Computed values

Calculations on Ru2GeSi (space group P21, no. 4) with vdW-DF (remark: doubtful: the gap is so narrow that the bands may be crossed or inverted) yield a calculated band gap of 0.1 eV. As measured, RuSi0.5Ge0.5 (alloy, P213) has a band gap of 0.2 eV (electrical transport). Calculations on CoPt3GeSi3 (space group Pm, no. 6) with TPSS yield a density of states N(E) averaged over approximately E_F ± 0.2 eV of 0.291 states/eV per atom. With HSE06, we obtain for MgCd6ZnS8 (space group P-42m, no. 111) (at a pressure of 4 GPa) a unit cell dimension a of 5.688 angstrom, a c-axis lattice parameter of 11.39 angstrom, a density of 4.601 g/cc, a ⟨d_NN⟩ of 2.414 angstrom, a shortest S–X distance (X in the first shell) of 2.324 angstrom and a maximum first-shell bond length around sulfur of 2.502 angstrom. With PBEsol, we obtain for K2HgCl4 (space group C2/m) an E_f of -1.4 eV atom⁻¹. With GLLB-SC, we obtain for In6Al3GaP10 (space group Pm, no. 6) ((100) plane strained biaxially by -4.5%, remaining dimensions unchanged) a calculated minimum direct band gap of 1.953 eV. Calculations on silica (space group P1, no. 1) (+2% [100] uniaxial strain, lateral dimensions fixed) with PBEsol (remark: doubtful: it relaxed to a cell whose proportions differ from the given one's by over 8%) yield a direction-averaged hole mass m_h (harmonic mean) of 4.569 m_e, an elastic strain energy of 2.537 meV per atom and a uniaxial stress (+ tensile, − compressive) of 2.481 GPa. Calculations on HfPtSe4 (space group P1) with rev-vdW-DF2 yield a volume of 23 Å³ per atom. With HSE06, we obtain for VMoB3 (space group Amm2) (Amm2 order with 39% unlike pairs) a calculated band gap of 0.0 eV. With r2SCAN+D3(BJ), we obtain for C6Br4S4 (space group P21/c, no. 14) an E_f of 0.2 eV atom⁻¹. Calculations on CaPdAg (space group Imma, no. 74) with PBEsol (remark: without LO-TO splitting) yield an ω_max(Γ) of 239 1/cm. With PBEsol, we obtain for Cs2Te5 (space group C2/m, no. 12) a calculated minimum direct band gap of 0.359 eV. Calculations on K2AlGaS4 (space group C2) with PBEsol yield an E_f of -1.1 eV atom⁻¹.